When ordered AlSb0.75P0.25 (space group P-43m) is calculated with PET-OMAD-S (machine-learned potential), the isotropic shear modulus μ (Hill approximation) is 29.60 GPa, the polycrystalline Young's modulus (Hill) is 75.78 GPa, the second-order elastic constant C11 is 84.42 GPa, the second-order elastic constant C12 is 43.86 GPa, the second-order elastic constant C44 is 38.15 GPa and the Poisson's ratio (Voigt–Reuss–Hill average) is 0.280.

We ran Stillinger-Weber (force field) on Cd3HgZn2S6 (space group P3m1) and found that its isotropic shear modulus μ (Hill approximation) is 36.68 GPa, its polycrystalline Young's modulus (Hill) is 94.75 GPa, its second-order elastic constant C11 is 129.6 GPa, its second-order elastic constant C12 is 50.18 GPa, its second-order elastic constant C13 is 47.45 GPa and its second-order elastic constant C33 is 132.4 GPa.

When HfZrWN3 (space group P3m1) is calculated with SevenNet-l3i5 (machine-learned potential), the isotropic shear modulus μ (Hill approximation) is 71.07 GPa, the polycrystalline Young's modulus (Hill) is 197.6 GPa, the second-order elastic constant C11 is 415.7 GPa, the second-order elastic constant C12 is 276.2 GPa, the second-order elastic constant C13 is 240.8 GPa and the second-order elastic constant C33 is 373.3 GPa.

When rock-salt PbSe (space group Fm-3m) is calculated with RPBE, the isotropic shear modulus μ (Hill approximation) is 25.43 GPa, the polycrystalline Young's modulus (Hill) is 63.41 GPa, the second-order elastic constant C11 is 101.1 GPa, the second-order elastic constant C12 is 12.13 GPa, the second-order elastic constant C44 is 17.17 GPa and the Poisson's ratio (Voigt–Reuss–Hill average) is 0.247. Measurements on it find a shear modulus of 26.2 GPa (isotropic average of measured elastic constants), a Young's modulus of 65.2 GPa (300 K, from measured sound speeds, ultrasonic pulse-echo), a C11 of 123.7 GPa (rock salt, 298 K), a C12 of 19.8 GPa (rock salt, 195.8 K), a C44 of 16 GPa (cubic) and a Poisson's ratio of 0.291 (isotropic average of measured elastic constants).

When MoW6Ta (space group P2/m) is calculated with PET-OMAD-S (machine-learned potential), the isotropic shear modulus μ (Hill approximation) is 106.5 GPa, the polycrystalline Young's modulus (Hill) is 282.9 GPa, the Poisson's ratio (Voigt–Reuss–Hill average) is 0.329, the polycrystalline P-wave velocity is 4.805 km/s, the vt (polycrystal) is 2.428 km/s and the elastic Debye temperature θD is 322.6 K.

We ran MACE-MPA-0 (machine-learned potential) on ordered Hg0.5Zn0.5S0.5Te0.5 (space group P-4m2) and found that its isotropic shear modulus μ (Hill approximation) is 12.85 GPa, its polycrystalline Young's modulus (Hill) is 35.11 GPa, its second-order elastic constant C11 is 68.01 GPa, its second-order elastic constant C12 is 21.43 GPa, its second-order elastic constant C13 is 37.75 GPa and its second-order elastic constant C33 is 67.77 GPa.

We ran SevenNet-l3i5 (machine-learned potential) on AlY2ScO6 (space group R3) and found that its isotropic shear modulus μ (Hill approximation) is 66.07 GPa, its polycrystalline Young's modulus (Hill) is 174.3 GPa, its second-order elastic constant C11 is 276.0 GPa, its second-order elastic constant C12 is 142.1 GPa, its second-order elastic constant C13 is 101.3 GPa and its second-order elastic constant C33 is 223.5 GPa.

When wurtzite MgTe (space group P63mc) is calculated with GGA-PBEsol, the isotropic shear modulus μ (Hill approximation) is 11.13 GPa, the polycrystalline Young's modulus (Hill) is 30.31 GPa, the second-order elastic constant C11 is 52.57 GPa, the second-order elastic constant C12 is 31.04 GPa and the second-order elastic constant C13 is 26.26 GPa.

We ran SevenNet-l3i5 (machine-learned potential) on RbNbSe3 (space group Amm2) and found that its isotropic shear modulus μ (Hill approximation) is 12.03 GPa, its polycrystalline Young's modulus (Hill) is 33.10 GPa, its Poisson's ratio (Voigt–Reuss–Hill average) is 0.375, its polycrystalline P-wave velocity is 3.536 km/s, its vt (polycrystal) is 1.580 km/s and its elastic Debye temperature θD is 173.5 K.

When Sc2YN3 (space group C2/m) is calculated with PET-OMat-S (machine-learned potential), the isotropic shear modulus μ (Hill approximation) is 133.3 GPa and the polycrystalline Young's modulus (Hill) is 319.6 GPa.

When fcc Al is calculated with SevenNet-l3i5 (machine-learned potential), the isotropic shear modulus μ (Hill approximation) is 17.52 GPa, the polycrystalline Young's modulus (Hill) is 48.82 GPa, the second-order elastic constant C11 is 103.6 GPa, the second-order elastic constant C12 is 62.04 GPa and the second-order elastic constant C44 is 15.64 GPa. When Al (Fm-3m) is measured, the shear modulus is 26 GPa (typical value), the Young's modulus is 70 GPa (thin rod), the C11 is 107.3 GPa (fcc, single crystal, 298 K), the C12 is 61.9 GPa and the C44 is 28 GPa (fcc).

We ran PET-OMat-S (machine-learned potential) on Pb3Sn2Si3 (space group Pm) (remark: doubtful: it relaxed to a cell whose proportions differ from the given one's by over 8%) and found that its isotropic shear modulus μ (Hill approximation) is 12.02 GPa, its polycrystalline Young's modulus (Hill) is 32.61 GPa, its Poisson's ratio (Voigt–Reuss–Hill average) is 0.357, its polycrystalline P-wave velocity is 2.961 km/s, its vt (polycrystal) is 1.396 km/s and its elastic Debye temperature θD is 147.7 K.

We ran MACE-MPA-0+D3(BJ) (machine-learned potential) on SnTi2PbO6 (space group P4/mmm) and found that its isotropic shear modulus μ (Hill approximation) is 92.63 GPa, its polycrystalline Young's modulus (Hill) is 239.6 GPa, its second-order elastic constant C11 is 317.4 GPa, its second-order elastic constant C12 is 130.6 GPa, its second-order elastic constant C13 is 131.1 GPa and its second-order elastic constant C33 is 317.7 GPa.

When In3As2Sb (space group P2/m) is calculated with PET-MAD-S 1.6 (machine-learned potential), the isotropic shear modulus μ (Hill approximation) is 30.01 GPa, the polycrystalline Young's modulus (Hill) is 76.98 GPa, the Poisson's ratio (Voigt–Reuss–Hill average) is 0.282, the polycrystalline P-wave velocity is 3.789 km/s, the vt (polycrystal) is 2.087 km/s and the elastic Debye temperature θD is 237.7 K.

When Hf2YKO6 (space group P4/mmm) is calculated with MACE-MPA-0 (machine-learned potential), the isotropic shear modulus μ (Hill approximation) is 84.21 GPa, the polycrystalline Young's modulus (Hill) is 216.2 GPa, the second-order elastic constant C11 is 303.0 GPa, the second-order elastic constant C12 is 80.46 GPa, the second-order elastic constant C13 is 96.23 GPa and the second-order elastic constant C33 is 356.5 GPa.

When c-Si is calculated with DFT-LDA, the isotropic shear modulus μ (Hill approximation) is 65.89 GPa, the polycrystalline Young's modulus (Hill) is 161.1 GPa, the second-order elastic constant C11 is 164.1 GPa, the second-order elastic constant C12 is 63.09 GPa and the second-order elastic constant C44 is 78.75 GPa. Measurements on Si (Fd-3m) find a shear modulus of 66.2 GPa, a Young's modulus of 179 GPa (diamond cubic, 298 K), a C11 of 166 GPa (single crystal, 300 K), a C12 of 64 GPa (cubic, single crystal, 298 K, adiabatic) and a C44 of 80.36 GPa.

When NiPtFeMn (space group P4mm) is calculated with MACE-MPA-0 (machine-learned potential), the isotropic shear modulus μ (Hill approximation) is 80.40 GPa and the polycrystalline Young's modulus (Hill) is 209.6 GPa.

When BaGa2B2 (space group I4/mmm) is calculated with PET-OMat-S (machine-learned potential), the isotropic shear modulus μ (Hill approximation) is 40.74 GPa, the polycrystalline Young's modulus (Hill) is 100.2 GPa, the second-order elastic constant C11 is 139.3 GPa, the second-order elastic constant C12 is 37.95 GPa, the second-order elastic constant C13 is 41.92 GPa and the second-order elastic constant C33 is 66.86 GPa.

We ran MACE-MPA-0 (machine-learned potential) on Ti2Hf2CN3 (space group Pmm2) and found that its isotropic shear modulus μ (Hill approximation) is 168.0 GPa, its polycrystalline Young's modulus (Hill) is 418.3 GPa, its Poisson's ratio (Voigt–Reuss–Hill average) is 0.245, its polycrystalline P-wave velocity is 7.154 km/s, its vt (polycrystal) is 4.156 km/s and its elastic Debye temperature θD is 620.8 K.

We ran PET-OMat-S (machine-learned potential) on MnCo6 (space group P-3m1) and found that its isotropic shear modulus μ (Hill approximation) is 102.7 GPa, its polycrystalline Young's modulus (Hill) is 222.8 GPa, its second-order elastic constant C11 is 242.6 GPa, its second-order elastic constant C12 is 36.20 GPa, its second-order elastic constant C13 is -3.29 GPa and its second-order elastic constant C33 is 262.3 GPa.

We ran MACE-MPA-0 (machine-learned potential) on ZrSi5N8 (space group R-3m) and found that its isotropic shear modulus μ (Hill approximation) is 180.0 GPa, its polycrystalline Young's modulus (Hill) is 435.8 GPa, its second-order elastic constant C11 is 524.4 GPa, its second-order elastic constant C12 is 141.4 GPa, its second-order elastic constant C13 is 112.1 GPa and its second-order elastic constant C33 is 480.6 GPa.

We ran PET-OMat-S (machine-learned potential) on CuGaW2O8 (space group P2) and found that its isotropic shear modulus μ (Hill approximation) is 65.53 GPa and its polycrystalline Young's modulus (Hill) is 171.6 GPa.

When Al2Ga4PAs5 (space group P3m1) is calculated with MACE-MPA-0 (machine-learned potential), the isotropic shear modulus μ (Hill approximation) is 35.43 GPa, the polycrystalline Young's modulus (Hill) is 92.07 GPa, the second-order elastic constant C11 is 125.2 GPa, the second-order elastic constant C12 is 57.77 GPa, the second-order elastic constant C13 is 41.20 GPa and the second-order elastic constant C33 is 158.0 GPa.

We ran MACE-MPA-0 (machine-learned potential) on Cu2CoTi (space group Pmmm) and found that its isotropic shear modulus μ (Hill approximation) is 35.31 GPa, its polycrystalline Young's modulus (Hill) is 97.32 GPa, its Poisson's ratio (Voigt–Reuss–Hill average) is 0.378, its polycrystalline P-wave velocity is 4.862 km/s, its vt (polycrystal) is 2.154 km/s and its elastic Debye temperature θD is 309.7 K.

We ran EAM (force field) on Al10WTa (space group P312) and found that its isotropic shear modulus μ (Hill approximation) is 18.93 GPa, its polycrystalline Young's modulus (Hill) is 52.10 GPa, its second-order elastic constant C11 is 110.0 GPa, its second-order elastic constant C12 is 71.19 GPa, its second-order elastic constant C13 is 41.36 GPa and its second-order elastic constant C33 is 106.5 GPa.

We ran PET-MAD-S 1.6 (machine-learned potential) on W2InNaO8 (space group I-4) and found that its isotropic shear modulus μ (Hill approximation) is 21.89 GPa, its polycrystalline Young's modulus (Hill) is 61.14 GPa, its second-order elastic constant C11 is 165.8 GPa, its second-order elastic constant C12 is 81.52 GPa, its second-order elastic constant C13 is 65.84 GPa and its second-order elastic constant C33 is 134.6 GPa.

When ordered Sn0.5Ge0.5 (space group F-43m) (at 4 GPa) is calculated with r2SCAN meta-GGA, the isotropic shear modulus μ (Hill approximation) is 38.37 GPa, the polycrystalline Young's modulus (Hill) is 97.96 GPa, the second-order elastic constant C11 is 108.2 GPa, the second-order elastic constant C12 is 55.44 GPa and the second-order elastic constant C44 is 49.29 GPa.

We ran GFN1-xTB (tight binding) on Al2PAs (space group Cm) and found that its isotropic shear modulus μ (Hill approximation) is 33.61 GPa and its polycrystalline Young's modulus (Hill) is 86.69 GPa.

We ran GGA-PBE on rock-salt YN (space group Fm-3m) and found that its isotropic shear modulus μ (Hill approximation) is 120.9 GPa, its polycrystalline Young's modulus (Hill) is 289.4 GPa, its second-order elastic constant C11 is 314.5 GPa, its second-order elastic constant C12 is 81.61 GPa and its second-order elastic constant C44 is 124.0 GPa.

When MgLa2SiO6 (space group P4/mmm) is calculated with SevenNet-l3i5 (machine-learned potential), the isotropic shear modulus μ (Hill approximation) is 100.0 GPa, the polycrystalline Young's modulus (Hill) is 252.7 GPa, the second-order elastic constant C11 is 291.5 GPa, the second-order elastic constant C12 is 121.6 GPa, the second-order elastic constant C13 is 116.0 GPa and the second-order elastic constant C33 is 311.2 GPa.

We ran GGA-PBEsol on ordered In0.75Ga0.25Sb (space group Amm2) (remark: doubtful) and found that its isotropic shear modulus μ (Hill approximation) is 20.47 GPa, its polycrystalline Young's modulus (Hill) is 53.21 GPa, its Poisson's ratio (Voigt–Reuss–Hill average) is 0.300, its Vickers hardness predicted by an empirical model is 3.091 GPa, its polycrystalline P-wave velocity is 3.559 km/s and its vt (polycrystal) is 1.903 km/s.

We ran PET-OMat-S (machine-learned potential) on In5NP3As (space group Cm) and found that its isotropic shear modulus μ (Hill approximation) is 31.78 GPa and its polycrystalline Young's modulus (Hill) is 81.36 GPa.